First-principles data

tetragonal SnSi2 (space group I-4m2), +0.8% biaxial strain parallel to (110)
functional: HSE
calculated band gap E_g: 0.89 eV

ZrTi2N3 (space group I4/mmm)
functional: DFT-LDA
D(E) averaged from about 0.2 eV below to about 0.2 eV above E_F: 0.372 states/eV per atom

cubic Pd2Si (space group Fm-3m)
functional: WC
D(E) averaged from about 0.2 eV below to about 0.2 eV above E_F: 0.600 states/eV per atom
average electron speed at the Fermi level: 5.535 10⁵ m/s

HfVO4 (space group Cmmm)
functional: GGA-PBE
average volume per atom: 11.4 Å^3/atom

tetragonal CaMgS2 (space group P4/mmm)
functional: HSE
calculated band gap E_g: 3.11 eV

kagome LuMn6Sn6, +2% equibiaxial strain in (0001), other strain components zero
functional: GGA-PBE
calculated band gap E_g: 0.00 eV

orthorhombic Pb2ScTaO6 (space group Pmm2)
functional: HSEsol
calculated E_g (direct): 3.727 eV

HfNiSi4 (space group Amm2), at 4 GPa
functional: GGA-PBEsol
D(E) averaged from about 0.2 eV below to about 0.2 eV above E_F: 0.544 states/eV per atom

ZrWO5 (space group I4mm)
functional: GGA-PBE
CBM effective mass: 0.44 m_e

orthorhombic ZrNb3 (space group Cmmm), -2.4% biaxial strain parallel to (001)
functional: ADP (force field)
remark: doubtful: it relaxed to a cell whose proportions differ from the given one's by over 8%
total energy per atom referenced to zero strain: 14.11 meV/atom
mean in-plane stress σ_∥ (positive = tensile): -4.849 GPa

MgY2NiAg (space group Cmmm), +1.5% biaxial strain in the (100) plane
functional: PET-OMat-S (machine-learned potential)
average volume per atom: 22.8 Å^3/atom

rhombohedral ordered PbSe0.25Te0.75 (space group R-3m), uniaxially strained by +1.5% along [11-20]
functional: GGA-PBE
total energy per atom referenced to zero strain: 1.086 meV/atom
longitudinal stress in uniaxial tension (+) or compression (−): 0.694 GPa

hcp Pd (space group P63/mmc), +2% biaxial strain in the (10-10) plane, other dimensions held
functional: GFN1-xTB (tight binding)
total energy per atom referenced to zero strain: 11.46 meV/atom
mean in-plane stress σ_∥ (positive = tensile): 5.559 GPa

tetragonal Pb2ZrSnO6 (space group P4/mmm)
functional: MACE-MPA-0 (machine-learned potential)
remark: without LO-TO splitting
top zone-centre optical mode: 744 1/cm

rhombohedral MgSnCSe (space group R3m), uniaxially strained by -0.8% along [11-20]
functional: MACE-MPA-0 (machine-learned potential)
lowest zone-centre optic mode frequency (negative when imaginary): 89.87 1/cm

Ge2VBiS5 (space group P3m1), at 3 GPa
functional: r²SCAN+rVV10
largest on-site spin moment: 1.929 μB

h-BN (space group P63/mmc), +1.5% equibiaxial strain in (0001), other strain components zero
functional: GW (G0W0@PBE)
calculated E_g (direct): 4.767 eV
measured: BN (hexagonal (layered), P63/mmc): smallest direct gap 6.42 eV (film, 300 K, photocurrent excitation spectroscopy)

Ti2GaSeS2 (space group C2), +1.2% uniaxial strain along [010]
functional: PET-OMAD-S (machine-learned potential)
average volume per atom: 16.2 Å^3/atom

LuYHg6 (space group R-3m)
functional: MACE-MPA-0 (machine-learned potential)
VRH shear modulus G: 10.71 GPa
isotropic Young's modulus in the Voigt–Reuss–Hill (VRH) scheme: 30.24 GPa
C11: 80.97 GPa
C12: 48.89 GPa
C13: 41.75 GPa
C33: 84.67 GPa

tetragonal Ba2SnPbO6 (space group P4/mmm)
functional: MACE-MPA-0 (machine-learned potential)
lowest zone-centre optic mode frequency (negative when imaginary): -69.38 1/cm

orthorhombic RuCuAl4 (space group Cmmm), -1% biaxial strain parallel to (100)
functional: DFT-LDA
longest Cu–neighbour distance in the first coordination sphere: 3.133 angstrom
strain perpendicular to the (100) plane: 0.935 %

tetragonal Pb2RuSnO6 (space group P4/mmm)
functional: GGA-PBEsol
spin polarization around the Fermi energy: 10.79 %

tetragonal SrPbTi2O6 (space group P4/mmm), +1.2% biaxial strain parallel to (001)
functional: RPBE
remark: doubtful
directional harmonic mean hole mass ⟨1/m_h*⟩⁻¹: 1.691 m_e

Sr7CaSn8O24 (space group Pm-3m)
functional: rigid-ion Morse (force field)
average volume per atom: 13.4 Å^3/atom